compound  space group  case  theory  remark  result  expt.
triclinic KHSO<sub>3</sub>  P-1  cell parameters taken from KHSeO<sub>3</sub>  DFT-HSE06  -  calculated smallest direct gap 6.527 eV  -
tetragonal Ir<sub>3</sub>Si  I4/mcm  biaxially strained by -3% in the (110) plane  BLYP  doubtful: the average over energy may be far from the value at the Fermi level itself, and can even change the other way  density of states within about 0.2 eV of the Fermi level 0.634 states/eV per atom  -
orthorhombic ordered ZnS<sub>0.25</sub>Se<sub>0.5</sub>Te<sub>0.25</sub>  Pmm2  at p = 4 GPa  DFT-HSE06  -  calculated smallest direct gap 1.977 eV  -
Zn2TiSe4  I-42m  -  SevenNet-0 (machine-learned potential)  -  elastic constant C44 17.48 GPa; Poisson's ratio (Hill average) 0.277; longitudinal speed of sound in a polycrystal 3.035 km/s; transverse speed of sound in a polycrystal 1.686 km/s; elastic Debye temperature 189.5 K  -
trigonal ordered In<sub>0.5</sub>Al<sub>0.5</sub>P<sub>0.5</sub>As<sub>0.5</sub>  P3m1  -  PET-OMat-S (machine-learned potential)  -  bulk modulus 62 GPa  -
trigonal AgLi<sub>2</sub>F<sub>3</sub>  P-3m1  -  PBEsol0  -  calculated band gap 4.6 eV  -
Ru6CuRhAl16  C2/m  +2% biaxial strain in the (001) plane  DFT-r2SCAN  -  longest distance from Cu to its first shell of neighbours 3.236 Å; strain normal to the (001) plane -1.749 %  -
monoclinic Fe<sub>2</sub>PdTe<sub>4</sub>  C2/m  ↑↑↓↓  DFT-r2SCAN  -  largest spin moment on one atom 2.892 μB  -
monoclinic ordered TaZr<sub>0.5</sub>Ti<sub>0.5</sub>Si<sub>2</sub>  Pm  -  PET-OMAD-S (machine-learned potential)  -  formation energy -0.7 eV/atom  -
WZ InAs  -  under +4.5% shear between [0001] and [1-100]  SCAN  doubtful: the gap is so narrow that the bands may be crossed or inverted  calculated band gap 0.0 eV  InAs (wurtzite, P63mc): band gap 0.48 eV (nanostructure, 10 K, polarized photocurrent spectroscopy)
As2S3  P21/m  -  HSE06+D3(BJ)  doubtful  onset of strong absorption (10 per μm) 1.639 eV; refractive index at 589 nm 4.937; extinction coefficient at 589 nm 2.374  As2S3 (amorphous): refractive index 2.4 (fiber glass)
hexagonal ZnTe  P6<sub>4</sub>22  biaxially strained by -3% in the (10-10) plane  DFT-r2SCAN  -  hole mass (harmonic mean over directions) 0.186 m_e; energy relative to the unstrained cell 17.28 meV/atom; mean in-plane stress, positive in tension -3.581 GPa  unstrained ZnTe (zincblende, F-43m): hole mass 0.68 m_e (300 K)